Calculations on VCu3O4 (I-42m) (temperature: 900, doping: 19) with a constant relaxation time in r2SCAN yield a Seebeck coefficient with 10¹⁹ electrons per cm³ at 900 K from the bands alone of -378 μV/K and a Seebeck coefficient with 10¹⁹ holes per cm³ at 900 K from the bands alone of 652 μV/K.
With PBEsol, we obtain for Heusler InPd2Mg a net magnetic moment of 0.00 μB per atom.
Calculations on SrMg4Sb2Te2 (P-3m1) with optB86b-vdW yield a density of 4.42 g/cm³ and an energy above competing phases of 46 meV/atom.
Calculations on Bi2Y3NaTe2 (R-3m) with PBEsol yield a formation energy of -1.14 eV per atom.
In the lab, LiSbO3 (Pnna) shows a volume of 10.78 Å³/atom (diffraction). With r2SCAN, we obtain for LiSbO3 (R3c) a volume of 10.2 Å³ per atom.
Experiment gives TaSmO4 (C2/c) an optical gap of 3.68 eV (diffuse reflectance). Calculations on M′-TaSmO4 with HSE06 (remark: 4f levels left out) yield a calculated least direct gap of 6.02 eV.
Calculations on TiMg3C (P4/mmm) with r2SCAN yield a width of the hyperbolic range of photon energy of 0.00 eV, a chroma C* of 2, a lightness L* of 88, a redness a* of -2, a yellowness b* of -2 and a least plasma energy over polarisations of 3.57 eV.
With QSGW, we obtain for famatinite-type InGa3P4 (I-42m) a calculated band gap of 2.60 eV.
Calculations on Ca2Na2NCl3 (R-3m) with HSE06 yield a calculated band gap of 3.28 eV.
With r2SCAN+rVV10, we obtain for BiTmPbS4 (Pnma) a density of 6.89 g/cm³ and an energy above competing phases of -2 meV/atom.
With r2SCAN, of the electrons alone, at long wavelengths, we obtain for SnIn3Sc3Se7 (R3) a birefringence of 0.102 and a refractive index of 3.623.
With rev-vdW-DF2, we obtain for ThGeSe (I4/mmm) a net magnetic moment of 0.00 μB per atom.
With r2SCAN, we obtain for Re3Sr2O12Cl (P-1) a net magnetic moment of 0.00 μB per atom.
Calculations on TiSrN2 (P4/nmm) with r2SCAN yield a density of 4.65 g/cm³.
Calculations on Ca2HgN (P-3m1) with PBEsol yield a formation energy of -0.76 eV per atom.
With r2SCAN, we obtain for Pb17Hg24Se11 (Amm2) a formation energy of -0.26 eV per atom.
Calculations on K2AuAs (Cmcm) (gap: HSE06, wavelength: 589, thickness: 500) with r2SCAN+rVV10 with independent particles and HSE06's gap, at long wavelengths yield a long-wave refractive index by independent particles of 2.68 and a long-wave birefringence by independent particles of 0.633.
Experimentally, PdK2P2 (Cmcm) has a volume of 26.05 Å³/atom (diffraction). Calculations on PdK2P2 (Cmcm) with r2SCAN+rVV10 yield a volume of 24.0 Å³ per atom.
With the Bethe-Salpeter equation (on r2SCAN's bands), we obtain for LiKS (P4/nmm) (gap: G0W0) a binding energy of the lowest singlet exciton by the Bethe-Salpeter equation of 0.441 eV, a height of the first bright exciton above the lowest singlet of 0.000 meV, a separation of the lowest singlet from the first that isn't dark of 0.000 meV, a total oscillator strength of the first bright exciton of 3.12 per nm³, a best-polarised oscillator strength of the first bright exciton of 4.7 per nm³ and a height of the lowest singlet exciton above the lowest triplet of 63.0 meV.
Calculations on CaLi (Pm-3m) with LDA yield a density of 1.35 g/cm³ and a states at Fermi level of 1.03 per eV per atom.
Calculations on CaCs2F4 (I4/mmm) with r2SCAN yield an electronic permittivity of 2.24, a lowest optical vibration of 54 cm⁻¹ and a highest vibration at Γ, with the longitudinal shift of 443 cm⁻¹.
With r2SCAN, we obtain for TaHgS2 (Pmc2_1) (wavelength: 1425, thickness: 10) a least plasma energy over polarisations of 0.93 eV, a ratio of the second-greatest to the greatest of the three principal plasma energies of 0.54, a width of the clear window above the lowest plasmon of 0.00 eV, a reflectance at 1425 nm of 58 %, a plasmonic quality −ε1/ε2 at 1425 nm of 0.96 and a lightness L* of 56.
With a learned potential, on a structure that the potential relaxed and DFT didn't, we obtain for Ru2BH (P3m1) a volume by a learned potential, on a structure that it relaxed and DFT didn't of 8.87 Å³ per atom, a formation energy by a learned potential, on a structure that it relaxed and DFT didn't of -0.089 eV per atom and an energy above rivals by a learned potential, on a structure that it relaxed and DFT didn't of 83 meV per atom.
Calculations on GaZnSbTe (R3m) with r2SCAN+rVV10 yield a density of 5.63 g/cm³, an energy above competing phases of 25 meV/atom and a cohesive energy of 2.85 eV/atom.